Simulation summary

formula  symmetry  case  method  remark  atomic volume [A^3/atom]  lab value
Ta3As5  Pmmm, orthorhombic  at 12 GPa  DFT-r2SCAN  -  15.9  -
Sc3In2GaN6  C2/m, monoclinic  -  PET-OMAD-S (machine-learned potential)  -  11.4  -
MgCdCl2Br2  Cm  -  PBE+D3(BJ)  -  25.8  -
In2Al4N3Sb3  P3m1, trigonal  -  rVV10+SOC  -  19.7  -
AgH4GaO4  P2/m, monoclinic  -  PBE+D3(BJ)  -  9.2  -
PbSiGe2  Pmm2, orthorhombic  -  DFT (LDA)  -  25.3  -
HfSiC2  P3m1  -2% uniaxial strain along [0001]  AM05  -  12.8  -
BaSc2HfO6  P4/mmm  -  DFT-PBEsol  -  12.6  -
LiTiV2O6  Cm  -1.6% biaxial strain in the (100) plane  PET-OMat-S (machine-learned potential)  -  10.8  -
ZrSi2Ge3  I-4m2, tetragonal  -  DFT-PBEsol  -  23.5  -
4H-germanium  -  -  PET-MAD-S 1.6 (machine-learned potential)  -  23.0  Ge (Fd-3m): volume = 22.64 Å³/atom (298 K, diffraction)
Ti2CS  P63/mmc  at 2 GPa  PET-OMAD-S (machine-learned potential)  -  12.0  Ti2CS (P63/mmc) at ambient pressure: volume = 12.49 Å³/atom (diffraction)
CrMoC2  R-3m  -1% biaxial strain in the (0001) plane  rSCAN  -  9.6  -
ordered Si0.5Sn0.5  Pmma, orthorhombic  -  DFT (LDA)  -  26.2  -
brookite titanium dioxide  -  +1.6% biaxial strain in the (010) plane  DFT-PBEsol  -  10.8  unstrained TiO2 (Pbca): volume = 10.72 Å³/atom (diffraction)
Zn2PI  P3m1, trigonal  -  DFT (LDA)  -  24.2  -
TmLa  P-6m2  -  DFT-PBE  -  36.1  -
YSi2NbO8  I-4, tetragonal  -0.75% biaxial strain in the (100) plane  SevenNet-0+D3(BJ) (machine-learned potential)  -  10.0  -
V6PN2  P-31m, trigonal  P-31m order with 67% unlike pairs  PET-OMat-S (machine-learned potential)  -  12.0  -
SnSi7  P-43m  -  DFT-r2SCAN  -  21.7  -
Li2TaNbO6  R3, rhombohedral  +1.6% uniaxial strain along [0001]  PET-OMat-S+D3(BJ) (machine-learned potential)  -  10.7  -
Ti3CN2  C2/m, monoclinic  Immm order  PET-OMAD-S (machine-learned potential)  -  9.5  -
Ba2SrZr3O9  Cmmm, orthorhombic  -  MACE-MPA-0 (machine-learned potential)  -  15.2  -
Pt6GeSi2  P31m, trigonal  +2.25% biaxial strain in the (0001) plane  DFT-PBEsol  doubtful: the cell's symmetry or starting geometry may have kept it from a lower structure  14.8  -